First-principles data

When TaTiC2 (space group P4/mmm) is calculated with GGA-PBEsol, the cell volume per atom is 10.5 Å³ per atom.
We ran PW91 on ZnHf2N3I (space group P4/mmm, no. 123) and found that its cell volume per atom is 15.3 Å³ per atom.
We ran SevenNet-l3i5+D3(BJ) (machine-learned potential) on Al2InGa3As6 (space group P31m, no. 157) and found that its cell volume per atom is 23.8 Å³ per atom.
When CdZnSSe (space group P3m1) is calculated with GGA-PBEsol, the cell volume per atom is 23.4 Å³ per atom.
We ran r²SCAN+D3(BJ) on InGaSSe (space group R3m, no. 160) and found that its cell volume per atom is 25.4 Å³ per atom.
When CdHg3SeSTe2 (space group Cm, no. 8) is calculated with MACE-MPA-0 (machine-learned potential), the cell volume per atom is 32.8 Å³ per atom.
We ran PBE+D3(BJ) on Sn2SeS3 (space group P-3m1, no. 164) and found that its cell volume per atom is 23.3 Å³ per atom.
We ran MACE-MPA-0 (machine-learned potential) on MgCdO2 (space group Pm, no. 6) and found that its cell volume per atom is 14.5 Å³ per atom.
We ran SevenNet-l3i5 (machine-learned potential) on InGaAl2N4 (space group P3m1) and found that its cell volume per atom is 12.2 Å³ per atom.
When Ge2SnSiO8 (space group P-1, no. 2) is calculated with rigid-ion Morse (force field), the cell volume per atom is 9.7 Å³ per atom.
We ran SevenNet-0 (machine-learned potential) on karrooite (magnesium dititanate) and found that its cell volume per atom is 11.7 Å³ per atom. Experimentally, it has a volume of 11.37 Å³/atom (diffraction).
When K2MgCrF6 (space group I4/mmm) is calculated with GGA-PBE, the cell volume per atom is 14.4 Å³ per atom.
When Ti2CN (space group P4/mmm, no. 123) is calculated with GGA-PBEsol, the cell volume per atom is 9.6 Å³ per atom.
When TiNbSi4 (space group F222, no. 22) is calculated with PET-MAD-S 1.6 (machine-learned potential), the cell volume per atom is 14.2 Å³ per atom.
When HfCoSi (space group F-43m, no. 216) is calculated with PET-OMat-S (machine-learned potential), the cell volume per atom is 16.1 Å³ per atom.
We ran r²SCAN on caesium-I and found that its cell volume per atom is 122.0 Å³ per atom. As measured, it has a volume of 110.45 Å³/atom (5 K, diffraction).